Calculations on GaScN2 [C2/m] with DFT (PBE) yield a V/N of 10.8 Å^3/atom. Calculations on spinel LiTi2O4 [Fd-3m] with DFT (r2SCAN) yield a density of electronic states g(E) within roughly 0.4 eV on either side of the Fermi level of 0.344 states/eV per atom. Calculations on Sc2O3 [P-3m1] (+3.6% uniaxial strain along [11-20], other dimensions held) with BLYP yield a theoretical smallest direct gap of 3.688 eV. Experiment gives unstrained Sc2O3 (Ia-3) a band gap of 6.3 eV. Calculations on Y2Al2BN5 [R3m] with DFT (PBE) yield an electron band mass of 0.22 m_0. Calculations on HfZr2VS8 [P3m1] with vdW-DF-C09 yield a largest local magnetic moment (spin contribution) of 1.250 μ_B. With PET-OMat-S (machine-learned potential), we obtain for NbW5IrPt [Pmm2] a Hill-averaged shear modulus GH of 98.60 GPa, a Young's modulus E in the Hill approximation of 264.1 GPa, a Poisson's ratio from the Hill-averaged bulk and shear moduli of 0.340, a longitudinal sound velocity vl (polycrystalline) of 4.751 km/s, a speed of sound (shear waves, polycrystal) of 2.342 km/s and a ΘD (elastic) of 309.6 K. Calculations on a 2D sheet of ScSb3Se2Te4 with DFT (PBE) (remark: doubtful) yield a VBM depth below vacuum of 4.84 eV. Calculations on InGa2AlO6 [R3] (+1% biaxial strain in the (0001) plane) with DFT (PBE) yield an electron band mass of 0.22 m_0. With PET-OMAD-S+D3(BJ) (machine-learned potential), we obtain for MgAl2SiO6 [P-3m1] (+3% biaxial strain in the (0001) plane) a strain-induced change in total energy of 23.58 meV/atom and a ⟨σ∥⟩ (tension positive) of 12.03 GPa. With DFT (PBEsol), we obtain for Al4P3Sb [R3m] a V/N of 22.4 Å^3/atom. Calculations on fct FePt (+1.5% biaxial strain in the (001) plane, other dimensions held) with PET-OMat-S (machine-learned potential) yield a lowest zone-center optical phonon frequency (negative if imaginary) of 175.0 1/cm. Calculations on In3GaAl2N6 [P3m1] (+1.6% uniaxial strain along [11-20]) with HSE06@PBE yield a theoretical band-gap energy of 1.28 eV. Calculations on NaAgCl2 [P3m1] with PET-OMat-S (machine-learned potential) yield an elastic stiffness coefficient c44 of 7.52 GPa. Calculations on LaScS3 [P3m1] with DFT (PBE) yield an enthalpy of formation of -1.94 eV atom⁻¹. Calculations on Ge2SbGaTe5 [P3m1] (-1.2% uniaxial strain along [0001]) with rev-vdW-DF2 yield a unit-cell parameter a of 4.210 Å, a lattice constant c of 16.57 Å, a density ρ of 6.364 g/cm^3, an average nearest-neighbor distance ⟨dNN⟩ of 2.929 Å, a shortest Sb–X distance (X in the first shell) of 3.003 Å and a maximum distance from Sb to its first-shell neighbors of 3.188 Å. Calculations on MgCdZn2Si2O8 [C2] with DFT (LDA) yield a theoretical smallest direct gap of 2.632 eV. Calculations on PbCdSSe [R3m] with DFT (PBE) (remark: without LO-TO splitting) yield a highest optical phonon frequency at Γ of 194 1/cm. Calculations on cubic perovskite BaTiO3 (+2.4% biaxial strain in the (001) plane, other dimensions held) with CHGNet 0.3.0 (machine-learned potential) yield a strain-induced change in total energy of 16.55 meV/atom and a ⟨σ∥⟩ (tension positive) of 7.979 GPa. Calculations on Pb2ZrTiO6 [I4mm] with DFT (PBE) yield a unit-cell parameter a of 5.701 Å, a lattice constant c of 8.660 Å, a density ρ of 7.663 g/cm^3, an average nearest-neighbor distance ⟨dNN⟩ of 2.053 Å, a shortest Ti–X distance (X in the first shell) of 1.803 Å and a maximum distance from Ti to its first-shell neighbors of 1.991 Å. Calculations on MnAu2 [I4/mmm] with optB88-vdW yield a V/N of 17.0 Å^3/atom. Calculations on Y2GeSiO7 [Cm] with DFT (PBE) yield a density ρ of 4.245 g/cm^3, an average nearest-neighbor distance ⟨dNN⟩ of 1.795 Å, a unit-cell parameter a of 6.981 Å, a b of 9.151 Å, a lattice constant c of 4.894 Å and a lattice angle β of the conventional cell of 102.2 degrees. Calculations on TiTaRuCu [F-43m] with PET-OMAD-S (machine-learned potential) yield a lowest zone-center optical phonon frequency (negative if imaginary) of 90.58 1/cm. Calculations on NiPt [R-3m] with WC yield a magnetization M of 0.49 μ_B/atom. Experimentally, Ni0.5Pt0.5 (alloy, Fm-3m) has a saturation moment per atom of 0.22 μB (average moment per atom). Calculations on Mg3ZnO4 [P-3m1] (P-3m1 order with 25% unlike pairs) with DFT (PBE) yield a V/N of 11.5 Å^3/atom.